Boltzmann equation in r²SCAN+rVV10 run on VWReS6 (space group P63/m), temperature: 300 finished: isotropically averaged lattice contribution to the thermal conductivity at room temperature (vdW-corrected r2SCAN) = 44.8 W/mK, r2SCAN BTE mode-averaged phonon linewidth normalized by frequency at room temperature = 0.24 %, relative coherence contribution to the lattice thermal conductivity at room temperature (BTE, r2SCAN) = 0.15 %
AMSET without the carriers' screening of phonons (r²SCAN's bands fitted to HSE06's, with spin-orbit coupling) run on ordered Sn0.5Ge0.5Te (space group R3m), temperature: 300, bands: hse06, carriers: electrons, doping: 19 finished: POP share of the total electron scattering rate at room temperature (pure crystal) = 83 %, intrinsic electron–polar-phonon scattering rate at room temperature = 18.5 per ps, S (AMSET, ne = 10¹⁹ cm⁻³, T = 300 K) = -209 μV/K
DD-r²SCANH with spin-orbit coupling run on 2H-tungsten ditelluride finished: theoretical band gap = 1.01 eV [experimental value: WTe2 (1T' monolayer, Pmn21): band gap = 0.06 eV (monolayer, film, ARPES)]
the Boltzmann equation for a metal (on r²SCAN's electron-phonon coupling, with PBEsol's spin-orbit correction) run on Pd5Ag3Au4 (space group Pmm2) finished: electron mean free path λ at room temperature (r2SCAN, with any SOC correction) = 59.3 nm, phonon-limited electrical resistivity at room temperature (r2SCAN, including any spin-orbit correction) = 4.17 μΩ-cm, r2SCAN square-wire resistivity ρ (w = 8 nm, T = 300 K, any SOC correction included) = 37.0 μΩ-cm, Drude transport lifetime τtr at room temperature = 74.8 fs, r2SCAN electrical resistivity anisotropy ratio (max/min, including any SOC correction) = 1.61, r2SCAN electron-phonon resistivity at room temperature in the lowest-resistivity direction, including any SOC correction = 3.63 μΩ-cm
DFT (r2SCAN) run on barium digermanide (space group P-3m1), spin-orbit: if heavy finished: logarithmic moment ω_log of the Eliashberg spectral function at the r2SCAN level, after any spin-orbit correction = 13.6 meV, λ × mean-squared phonon energy from r2SCAN (SOC correction included, if any) = 39 meV²
DFT (r2SCAN) run on rutile hafnium oxide (space group P42/mnm), temperature: 300 finished: lattice thermal conductivity κL in the c direction at room temperature from the phonon BTE with the r2SCAN functional = 34.47 W/mK [experimental value: HfO2 (phase not stated): thermal conductivity = 1.73 W/(m K) (ceramic)]
DFT (r2SCAN) run on LaBiS3 (space group P21/c) finished: heat of formation = -1.40 eV/atom
DFT (r2SCAN) run on MnVS3 (space group P21/m) finished: heat of formation = -1.04 eV/atom